Computed values

When Sr2InNbO6 in P21/c is calculated with HSEsol, the theoretical Eg^dir is 5.55 eV.
In the lab, DyVO4 (I41/amd) shows a band gap of 3.72 eV (powder, diffuse reflectance). We ran HSE06+D3 on DyVO4 in I4_1/amd (remark: 4f levels left out) and found that its theoretical Eg^dir is 4.61 eV.
We ran LC-ωPBE on hexagonal La2O2S (at the r2SCAN geometry) and found that its theoretical Eg^dir is 9.32 eV.
When B1 MgS is calculated with DFT (PBE), the theoretical Eg^dir is 3.60 eV.